DFT results

Compound; Space group; System; Method; Volume [Å³ per atom]; experiment
β-MoGe₂; I4/mmm; under uniaxial strain of -0.8% in the [001] direction; SevenNet-0 (machine-learned potential); 15.4; unstrained MoGe2 (Pnma): volume 15.65 Å³/atom (diffraction)